Simulation summary

When GaInPSb (Pmm2, no. 25) (+2.4% biaxial strain in the (100) plane) is calculated with SevenNet-0 (machine-learned potential), the mean atomic volume is 29 A^3/atom.

When Cs2KCrF6 (Fm-3m) is calculated with r²SCAN, the net spin moment is 0.3 μB per atom.

We ran GFN1-xTB (tight binding) on Pd (Fm-3m) and found that its mean atomic volume is 16 A^3/atom. Experimentally, it has a volume of 14.75 Å³/atom (diffraction).

When RbBe2BO3F2 (R32) is calculated with PBE, the calculated band gap E_g is 5.9 eV. Experimentally, it has an optical gap of 8.18 eV (UV absorption edge).